Computed values

[DFT (LDA)] ZnIn2S4 (space group No. 227), +0.8% [111] uniaxial strain: cell parameter a = 10.51 Å, crystallographic density Dx = 4.847 g/cm^3, avg. NN distance rNN = 2.411 Å, minimum first-shell coordination distance d_min of S = 2.338 Å, maximum distance from S to its first-shell neighbors = 2.590 Å, mean transverse normal strain = -0.213 % [experimental value: ZnIn2S4 (spinel, Fd-3m): a = 10.59 Å (prepared at 40 kbar and 670 K, quenched), density 4.74 g/cm³ (prepared at 40 kbar and 670 K, quenched)]
[PET-MAD-S 1.6 (machine-learned potential)] NaCl-type CaSe, +2.4% [111] uniaxial strain: atomic volume = 26.5 Å3/atom
[DFT-PBE] PtPdGeSi (space group No. 6) (remark: doubtful: it includes the strain energy of another functional's geometry): E_form = -0.51 eV/atom
[PBE0@PBE] InTe (space group No. 12) (remark: doubtful: the step to a band edge, which was taken from another method's bands, may not hold here): theoretical VBM–CBM gap = 0.99 eV [experimental value: InTe (tetragonal TlSe-type, I4/mcm): band gap 0.4 eV (77 K, scanning tunnelling spectroscopy)]
[rSCAN] LiNd2AgBi4 (space group No. 115): net spin moment = 0.82 μ_B/atom
[rSCAN] beta-quartz SiO2: theoretical Eg^dir = 6.227 eV [experimental value: SiO2 (P42/mnm): optical gap 8.75 eV (single crystal, 290 K, optical absorption threshold)]
[DFT-PBEsol] Sc2YGaSiO8 (space group No. 8): E_form = -2.92 eV/atom
[PET-MAD-S 1.6+D3(BJ) (machine-learned potential)] YCuTe2 (space group No. 156), +2.4% (10-10) biaxial strain: strain energy = 9.180 meV per atom, average in-plane normal stress (+ tensile, − compressive) = 2.174 GPa
[PET-OMat-S (machine-learned potential)] NiO (space group R-3m): elastic stiffness constant C44 = 100.5 GPa, polycrystalline Poisson's ratio ν (Hill average) = 0.284, isotropic aggregate VP = 6.726 km/s, aggregate shear-wave velocity VS = 3.696 km/s, Debye temperature from elastic constants = 580.6 K [experimental value: Poisson's ratio 0.278 (trigonal, single crystal, 296 K, Hill average from single-crystal constants, ultrasonic pulse), longitudinal speed of sound 6.58 km/s (trigonal, single crystal, 296 K, Hill average from single-crystal constants, ultrasonic pulse), transverse speed of sound 3.614 km/s (trigonal, single crystal, 300 K, Hill average from single-crystal constants, ultrasonic pulse), Debye temperature 571.8 K (trigonal, single crystal, 300 K, from elastic constants, ultrasonic pulse)]
[DFT-PBEsol] Sb2RuAlO6 (space group No. 12): density of states within about 0.2 eV of the Fermi energy = 0.344 states/eV per atom, spin polarisation near the Fermi level = -21.03 %, highest spin moment of any atom = 0.456 Bohr magnetons
[DFT-r2SCAN] Cu2ReBr6, freestanding sheet: E_vac − E_VBM = 5.88 eV
[DFT (LDA)] Si2GeSn (space group P-4m2), +1.2% biaxial strain in the (001) plane (remark: doubtful: the gap is so narrow that the bands may be crossed or inverted): theoretical Eg^dir = 0.119 eV
[PET-OMAD-S (machine-learned potential)] InNaO (space group No. 123), -1.2% (001) biaxial strain: strain energy = 1.616 meV per atom, average in-plane normal stress (+ tensile, − compressive) = -1.298 GPa
[optB88-vdW] cubic SrHfO3: theoretical VBM–CBM gap = 3.90 eV [experimental value: band gap 6.1 eV (cubic perovskite)]
[DFT (LDA)] Cs2In2Br3F3 (space group No. 160), +3.6% (0001) biaxial strain: cell parameter a = 7.471 Å, cell parameter along the c axis = 16.80 Å, crystallographic density Dx = 4.859 g/cm^3, avg. NN distance rNN = 2.542 Å, minimum first-shell coordination distance d_min of In = 2.069 Å, maximum distance from In to its first-shell neighbors = 2.701 Å
[DFT-PBEsol] Hf5CuSn3 (space group No. 193), under an applied pressure of 2 GPa: cell parameter a = 8.444 Å, cell parameter along the c axis = 5.719 Å, crystallographic density Dx = 12.34 g/cm^3, avg. NN distance rNN = 2.773 Å, minimum first-shell coordination distance d_min of Hf = 2.641 Å, maximum distance from Hf to its first-shell neighbors = 3.046 Å [experimental value: Hf5CuSn3 (P63/mcm) at ambient pressure: a = 8.51 Å (X-ray powder diffraction)]
[DFT (LDA)] InGaSSe, freestanding sheet, under an in-plane biaxial strain of -0.5% (remark: doubtful): E_vac − E_VBM = 5.78 eV
[DFT-PBE] hcp Co (space group No. 194): cell parameter a = 2.493 Å, cell parameter along the c axis = 4.023 Å, crystallographic density Dx = 9.041 g/cm^3, avg. NN distance rNN = 2.473 Å, shortest Co nearest-neighbor distance = 2.473 Å [experimental value: a = 2.507, c = 4.069 Å (ε (hexagonal)), density 8.9 g/cm³ (α, hexagonal)]
[revTPSS] defect chalcopyrite CdGa2Se4, -1% (001) biaxial strain: electron band mass = 0.15 m_e [experimental value: unstrained CdGa2Se4 (I-4): electron mass 0.14 m_e (single crystal, 13 K, analysis of measured exciton spectra)]
[SevenNet-0 (machine-learned potential)] YAlO3 (space group No. 148): Hill shear modulus = 65.89 GPa, Hill-averaged Young's modulus = 174.4 GPa, elastic stiffness constant C11 = 276.2 GPa, elastic stiffness constant C12 = 139.8 GPa, elastic stiffness constant C13 = 97.28 GPa, elastic stiffness constant C33 = 268.1 GPa
[PET-MAD-S 1.6 (machine-learned potential)] AgCd2AlS4 (space group Pmn21): Hill shear modulus = 17.72 GPa, Hill-averaged Young's modulus = 48.54 GPa, polycrystalline Poisson's ratio ν (Hill average) = 0.369, isotropic aggregate VP = 4.433 km/s, aggregate shear-wave velocity VS = 2.018 km/s, Debye temperature from elastic constants = 237.2 K
[DFT-PBE] Ag2Cu3NiSn2 (space group No. 38), +2% (001) biaxial strain: density of states within about 0.2 eV of the Fermi energy = 0.412 states/eV per atom
[DFT-PBEsol] PbHfO3 (space group No. 99): crystallographic density Dx = 10.28 g/cm^3, avg. NN distance rNN = 2.134 Å, cell parameter a = 4.098 Å, cell parameter along the c axis = 4.172 Å, mean distance d_avg of the 5 nearest atoms from the Hf site = 2.048 Å
[LDA (VWN)] rock-salt YSe: density of states within about 0.2 eV of the Fermi energy = 0.494 states/eV per atom, Fermi velocity averaged over the Fermi surface = 8.494 10⁵ m/s, Drude plasma energy ħω_p averaged over directions = 6.505 eV, product of resistivity and electron mean free path, averaged over directions = 10.51 10⁻¹⁶ Ω m²
[PBE+U] Sr3Eu2Rh14B10 (space group No. 69): atomic volume = 13.9 Å3/atom
[DFT-PBE] Co7FeNi8 (space group No. 69): atomic volume = 11.0 Å3/atom
[MACE-MPA-0+D3(BJ) (machine-learned potential)] Pb3HfTi2O9 (space group No. 65), under an applied pressure of 2 GPa: atomic volume = 12.8 Å3/atom
[optB86b-vdW] Co2P (space group Fm-3m), on the lattice of Ir2P (remark: without LO-TO splitting): highest-frequency Γ mode without LO–TO splitting = 230 cm^-1
[optB88-vdW] diamond-cubic Ge (space group Fd-3m) (remark: without LO-TO splitting): highest-frequency Γ mode without LO–TO splitting = 273 cm^-1 [experimental value: highest zone-centre phonon 301 cm⁻¹ (diamond type, Raman scattering)]
[DFT-r2SCAN] MnSiO3 (space group No. 161), under an applied pressure of 2.5 GPa: net spin moment = 1.00 μ_B/atom
[r²SCAN0] Sc2AlN3 (space group No. 12): theoretical Eg^dir = 2.540 eV
[rev-vdW-DF2] PbZnSe2 (space group No. 187), under an applied pressure of 2 GPa: ΔV/V = -7.745 %